DFT results

KSbO2S (space group P4mm) was studied in PET-OMat-S (machine-learned potential), where its polycrystalline shear modulus in the Voigt-Reuss-Hill approximation equals 30.76 GPa, its polycrystalline Young's modulus (Hill) equals 77.71 GPa, its single-crystal elastic constant C11 equals 118.4 GPa, its single-crystal elastic constant C12 equals 65.91 GPa, its single-crystal elastic constant C13 equals 29.58 GPa and its single-crystal elastic constant C33 equals 57.53 GPa.
ordered Si$_{0.5}$Ge$_{0.5}$ (space group P2/c, #13) was studied in PET-OMat-S (machine-learned potential), where its volume equals 17 Å³/atom.
ordered W$_{0.875}$Mo$_{0.125}$ (space group P-4m2, #115) was studied in GGA-PBEsol, where its density of states within about 0.2 eV of the Fermi energy equals 0.332 states/eV per atom.
Ga3N2As (space group I-4m2) was studied in PET-OMAD-S (machine-learned potential), where its volume equals 15 Å³/atom.
Within PBE+D3(BJ), Pt$_2$NbS$_6$ (space group C2/m, #12) is found to have a density of states within about 0.2 eV of the Fermi energy of 0.551 states/eV per atom.
Within PBE+D3(BJ), 2H beta-GaSe is found to have an a-axis length of 3.770 Å, a cell length c of 15.94 Å, a volumetric mass density of 5.034 g/cm³ and a mean nearest-neighbour (NN) spacing of 2.460 Å. Experiment gives it a = 3.755, c = 15.94 Å (hexagonal) and a density of 5.03 g/cm³ (hexagonal).
Within GGA-PBEsol, CrMoN2 (space group P-3m1) is found to have an a-axis length of 2.766 Å, a cell length c of 5.354 Å, a volumetric mass density of 8.238 g/cm³, a mean nearest-neighbour (NN) spacing of 2.053 Å, a minimum distance from Mo to its nearest neighbors of 2.149 Å and a maximum first-shell Mo–neighbour separation r$_{max}$ of 2.149 Å.
Mo$_2$Ti$_2$ZrN$_5$ (space group C2/m, #12) was studied in PET-OMat-S (machine-learned potential), where its polycrystalline shear modulus in the Voigt-Reuss-Hill approximation equals 91.10 GPa, its polycrystalline Young's modulus (Hill) equals 245.0 GPa, its Poisson's ratio ν$_H$ in the Hill approximation equals 0.345, its isotropic aggregate V$_P$ equals 7.325 km/s, its v$_t$ (polycrystal) equals 3.564 km/s and its θ$_D$ from the mean sound velocity equals 546.3 K.
Within MACE-MPA-0 (machine-learned potential), rocksalt GeTe is found to have a volume of 27 Å³/atom. In experiments on it, the volume is 27.27 Å³/atom (diffraction).
Within PET-OMat-S (machine-learned potential), PbHfS3 (space group Pnma) is found to have a volume of 25 Å³/atom. In experiments on PbHfS3 (Pnma), the volume is 23.40 Å³/atom (diffraction).
Co$_2$CuAuAs$_2$ (space group P-4m2, #115) was studied in PET-OMat-S (machine-learned potential), where its formation energy from the elements equals 0.2 eV atom⁻¹.
2H-SiC was studied in PBE0, where its computed bandgap energy equals 3.9 eV. In the lab, it shows a band gap of 3.3 eV (2H).
Within CHGNet 0.3.0 (machine-learned potential), CuH (space group P6$_3$mc, #186) (-2% biaxial strain in the (10-10) plane) is found to have a volume of 8 Å³/atom. In the lab, unstrained CuH (P63mc) shows a volume of 8.36 Å³/atom (diffraction).
PdTe$_2$ (space group P6$_3$/mmc, #194) was studied in rev-vdW-DF2, where its density of states within about 0.2 eV of the Fermi energy equals 0.490 states/eV per atom.
Within SCAN, Ti$_4$Hf$_3$N$_7$ (space group R-3m, #166) (at 8 GPa) is found to have a density of states within about 0.4 eV of the Fermi energy of 0.349 states/eV per atom.
Al$_2$LuYO$_6$ (space group P-3m1, #164) (+1.6% biaxial strain in the (0001) plane, other dimensions held) was studied in GGA-PBE (remark: doubtful), where its E(ε) − E(0) equals 6.346 meV atom⁻¹.
Within PW91, Na3Cl2Br (space group I4/mmm) (+1% biaxial strain in the (110) plane) is found to have a volume of 25 Å³/atom.
purple gold (Al$_2$Au) (+0.8% uniaxial strain along [001]) was studied in EAM (force field) (remark: without LO-TO splitting), where its highest phonon wavenumber at q = 0 (without LO–TO splitting) equals 194 cm^-1.
Within HSE06 hybrid DFT, ScAlN2 (space group P4/mmm) is found to have a computed minimum vertical band gap of 1.832 eV.
SbVC$_2$ (space group R3m, #160) was studied in DFT-LDA, where its formation energy from the elements equals 0.8 eV atom⁻¹.
Ni$_2$SrGe$_2$ (space group I4/mmm, #139) (+2% uniaxial strain along [001]) was studied in GGA-PBE, where its volume equals 18 Å³/atom.
An ultrathin sheet of V$_2$O$_5$ (+1.5% biaxial strain in its plane) was studied in PET-OMAD-S (machine-learned potential), where its E(ε) − E(0) equals 3.753 meV atom⁻¹ and its mean in-plane 2D stress (positive = tensile) equals 2.495 N/m.
AlGaInP$_3$ (space group P3m1, #156) was studied in PET-OMat-S (machine-learned potential) (remark: without LO-TO splitting), where its highest phonon wavenumber at q = 0 (without LO–TO splitting) equals 423 cm^-1.
Ta$_2$Y$_2$BaO$_9$ (space group I4/mmm, #139) (at 4 GPa) was studied in mBJ, where its hole effective mass (harmonic mean over directions) equals 1.628 m₀.